First-principles data

compound  symmetry  system  functional  remark  result  measured
Sc4In3N7  R3m  -3% uniaxial strain along [0001]  PET-OMat-S+D3(BJ) (machine-learned potential)  -  cell volume per atom 11.6 Å3/atom  -
BeC2 (beryllium acetylide)  P42/mnm  -  rev-vdW-DF2  without LO-TO splitting  highest phonon wavenumber at q = 0 (without LO–TO splitting) 1925 cm^-1  -
InGa2AlN2Sb2  Pm  -  r²SCAN+SOC  -  D(E) averaged from about 0.2 eV below to about 0.2 eV above EF 0.275 states/eV per atom  -
Pb2Sn2Te2SSe  Cm  -  GLLB-SC  -  me* 0.17 mₑ  -
Ga2SeTe2  Imm2  +2% biaxial strain in the (001) plane  r2SCAN  -  static εr 11.5  -
intermetallic NbCoCu4  F-43m  -  LDA  -  D(E) averaged from about 0.2 eV below to about 0.2 eV above EF 0.404 states/eV per atom  -
Ga2GeO5  Cmcm  -  r2SCAN  without LO-TO splitting  highest phonon wavenumber at q = 0 (without LO–TO splitting) 861 cm^-1  -
intermetallic ScAu2AgGa2  P-3m1  -  PBEsol  -  bulk elastic modulus 115 GPa  -
Li4AuI2Cl  P2/m  -  PBEsol  -  G_Hill 16.34 GPa; aggregate Young's modulus Y (VRH) 40.67 GPa; Voigt-Reuss-Hill Poisson ratio ν_VRH 0.244; longitudinal wave speed cL in a polycrystal 3.119 km s⁻¹; transverse acoustic velocity vT in polycrystalline form 1.814 km s⁻¹  -
Ba3Cd3SbAs2H3  R3  on the lattice of Ba3Mg3SbAs2H3  r2SCAN  -  static εr 17.0  -
C (carbon)  R-3m  +1.2% uniaxial strain along [0001]  GFN1-xTB (tight binding)  -  elastic strain energy 0.101 meV atom⁻¹; uniaxial stress σ (positive in tension) 0.302 GPa  -
HfZr2Se3S3  P1  -  SCAN+rVV10  -  harmonic mean of the directional hole effective masses 0.665 mₑ; mixing energy relative to HfZr2Se6 and HfZr2S6 in the P-31m structure 1.906 meV atom⁻¹  -
3R-MoS2  R3m  +1% uniaxial strain along [0001]  rev-vdW-DF2  -  cell volume per atom 17.9 Å3/atom  unstrained MoS2 (R3m): volume = 17.73 Å³/atom (diffraction)
TaMoCN  P-3m1  -  PET-MAD-S 1.6 (machine-learned potential)  -  bulk elastic modulus 272 GPa  -
MgZn4Se5  R-3m  -  LDA  -  D(E) averaged from about 0.2 eV below to about 0.2 eV above EF 0.246 states/eV per atom  -
TiSe2 (titanium diselenide)  P63mc  -  r²SCAN+rVV10  without LO-TO splitting  highest phonon wavenumber at q = 0 (without LO–TO splitting) 317 cm^-1  -